First-principles data

crystal  symmetry  system  functional  remark  result  observed
MoTlOCl4  C2  +2% uniaxial strain along [001]  HSE06  -  magnetic moment 0.14 μB per atom  -
BaHgZn2  R3m  keeping the BaMgZn2 lattice  LDA  -  density of states within about 0.2 eV of the Fermi level 0.775 states/eV per atom; mean Fermi velocity 4.603 10⁵ m/s  -
CuCrTe2  R-3m  pressurized to 2 GPa  r²SCAN  -  volume 26.4 Å³ per atom  -
BaHfS4  C2/c  -  HSE06  -  computed band gap 2.81 eV  -
chalcopyrite AgInSe2  -  -  B1WC  -  onset of strong absorption (10 per μm) 2.222 eV; reflectance at 589 nm 24.61 %; refractive index at 589 nm 2.905; extinction coefficient at 589 nm 0.405; refractive index at 193 nm 2.349; extinction coefficient at 193 nm 1.479  refractive index 2.62 (chalcopyrite, at 10600 nm)
Mn2FeCo  Imm2  -  LDA  -  magnetic moment 1.42 μB per atom  -
Sc5MnPd4  P4/mmm  antiferromagnetic order between adjacent (110) planes  MS0  -  density of states within about 0.4 eV of the Fermi level 0.654 states/eV per atom  -
RbGeCl3  Pmn21  -  M05  -  computed smallest direct gap 5.527 eV  RbGeCl3 (P21/m): optical gap 3.9 eV (powder, UV-visible absorption edge)
MoPtAu  Cmmm  -  PET-OMat-S (machine-learned potential)  -  bulk modulus 185 GPa  -
InSiTe3  C2/m  -  PBE0  -  computed band gap 1.75 eV  -
Y2MoO6  Ccce  -  r²SCAN  doubtful  electron effective mass 2.59 electron masses  -
Pb2SnSi3C6  P1  -  SevenNet-l3i5 (machine-learned potential)  -  volume 14.6 Å³ per atom  -
In2AlPAs2  Pm  +1% uniaxial strain along [001]  AM05  -  computed band gap 0.44 eV  -
HfRuRhIn  F-43m  -  r2SCAN-L  doubtful  density of states within about 0.4 eV of the Fermi level 0.200 states/eV per atom  -
Hf2Al2C3  C2/m  -  LDA  -  computed band gap 0.00 eV  -
Sc3NiZn2  P-3m1  at 3 GPa  vdW-DF2  -  density of states within about 0.2 eV of the Fermi level 0.763 states/eV per atom  -
Pb3CdBi  P21/m  on the lattice of In3CdBi  r²SCAN  -  computed band gap 0.00 eV  -
Nb7C2N5  Immm  +2% biaxial strain parallel to (010)  r²SCAN  -  lattice constant a 3.185 Å; lattice constant b 4.353 Å; lattice constant c 22.67 Å; density 7.864 g/cm³; mean distance to the nearest neighbour 2.185 Å; shortest distance from N to its first shell of neighbours 2.177 Å  -
H3Se2  P1  pressurized to 1 GPa  rev-vdW-DF2  -  computed band gap 1.92 eV  -
MoCo2Cu  I4/mmm  -  PBEsol  -  formation energy 0.04 eV per atom  -
Pd4NiAuSn2  Pmmm  -  r²SCAN  -  volume 15.9 Å³ per atom  -
TiPt2S2Se4  P3m1  pressurized to 1.5 GPa  r2SCAN+D3(BJ)-ATM  -  volume 20.1 Å³ per atom  -
La2PtAuGa4Al8  I4/mmm  -  vdW-DF3-opt1  -  computed band gap 0.00 eV  -
Cu3ZnAl2  Immm  -  PBEsol  -  formation energy -0.17 eV per atom  -